{"compound": "Al", "space_group": "Fm-3m", "system": "-1.2% biaxial strain in the (110) plane", "measured": "unstrained Al (Fm-3m): density 2.698 g/cm³ (at STP)", "method": "GGA-PBE", "volumetric mass density [g/cm³]": 2.743, "⟨dNN⟩ [angstrom]": 2.821, "smallest first-neighbour distance of aluminum [angstrom]": 2.821, "longest Al–X distance (X = first-shell neighbor) [angstrom]": 2.903, "strain perpendicular to the (110) plane [%]": 1.687}
{"compound": "Hf₃Ge₃N₈", "space_group": "R3̄m", "method": "GGA-PBEsol", "mean atomic volume [Å^3/atom]": 11.6}
{"compound": "MgNiZn", "space_group": "Imma", "method": "GGA-PBEsol", "longest Zn–X distance (X = first-shell neighbor) [angstrom]": 2.456}
{"compound": "ordered Zn₀.₅Cd₀.₅", "space_group": "Fd3̄m", "method": "GGA-PBEsol", "DOS within ~0.2 eV of EF [states/eV per atom]": 0.359, "Fermi velocity averaged over the Fermi surface [10⁵ m/s]": 15.43}
{"compound": "Ruddlesden-Popper Sr₂ZrO₄", "method": "HSE06@PBE", "calculated band gap Eg [eV]": 5.13}
{"compound": "S", "space_group": "P3₂21", "method": "r2SCAN+D3(BJ)", "calculated minimum direct energy gap [eV]": 2.402}
{"compound": "ScInN2", "space_group": "Pmm2", "method": "GGA-PBEsol", "a [angstrom]": 3.238, "cell parameter along the b axis [angstrom]": 4.586, "c-axis length [angstrom]": 9.624, "volumetric mass density [g/cm³]": 6.547, "⟨dNN⟩ [angstrom]": 2.251, "smallest first-neighbour distance of nitrogen [angstrom]": 2.200}
{"compound": "ordered Hg₀.₅Zn₀.₅S₀.₅Te₀.₅", "space_group": "R3m", "method": "MACE-MPA-0 (machine-learned potential)", "frequency of the lowest Γ-point optical mode (negative values denote imaginary frequencies) [cm⁻¹]": 34.91}
{"compound": "InGaScAs₃", "space_group": "P3m1", "method": "GGA-PBE", "volumetric mass density [g/cm³]": 4.580, "⟨dNN⟩ [angstrom]": 2.582, "a [angstrom]": 4.236, "c-axis length [angstrom]": 10.60, "mean bond length between the Sc site and its 4 nearest neighbours [angstrom]": 2.638}
{"compound": "Ge₃HfTi₂O₉", "space_group": "P4mm", "method": "rVV10", "directionally averaged hole effective mass (harmonic mean) [m_0]": 0.738}
{"compound": "rhombohedral BaTiO₃", "space_group": "R3m", "system": "biaxial ε∥ = -1.5%, (0001) plane", "measured": "unstrained BaTiO3 (R3m): a = 5.656, c = 6.953 Å (diffraction); unstrained BaTiO3 (tetragonal perovskite, P4mm): density 6.016 g/cm³ (ceramic, X-ray (theoretical) density from measured unit cell volume, X-ray diffraction)", "method": "GGA-PBEsol", "a [angstrom]": 5.573, "c-axis length [angstrom]": 6.993, "volumetric mass density [g/cm³]": 6.177, "⟨dNN⟩ [angstrom]": 2.066, "smallest first-neighbour distance of barium [angstrom]": 2.773, "longest Ba–X distance (X = first-shell neighbor) [angstrom]": 2.892}
{"compound": "NbSeS", "space_group": "P3̄m1", "system": "fixed MoSeS cell", "method": "rev-vdW-DF2", "DOS within ~0.4 eV of EF [states/eV per atom]": 0.769}
{"compound": "Zr₃Al₃C₅", "space_group": "P6₃/mmc", "method": "GGA-PBEsol", "mean atomic volume [Å^3/atom]": 12.0}
{"compound": "ordered Ge₀.₅Si₀.₅O₂", "space_group": "C222₁", "system": "+2% strain applied along the [001] axis", "method": "GGA-PBEsol", "mean atomic volume [Å^3/atom]": 13.7}
{"compound": "27R-SiC", "system": "biaxial ε∥ = +2%, (0001) plane", "measured": "unstrained SiC (6H, P63mc): hole mass 1 m_e (single overall value)", "method": "GGA-PBEsol", "directionally averaged hole effective mass (harmonic mean) [m_0]": 0.519, "strain energy per atom [meV per atom]": 14.66, "average in-plane stress (σxx + σyy)/2 (tensile > 0) [GPa]": 10.99}
{"compound": "zinc-blende AlAs", "space_group": "F-43m", "system": "-4.5% biaxial strain in the (001) plane", "measured": "unstrained AlAs (F-43m): volume 22.67 Å³/atom (diffraction)", "method": "r2SCAN meta-GGA", "mean atomic volume [Å^3/atom]": 21.8}